How well do first-principles methods describe BaV13O18 (R-3)?

Volume
- expt.: 10.09 Å³/atom (diffraction)
- calculated, DFT-HSE06: 10.62 Å³/atom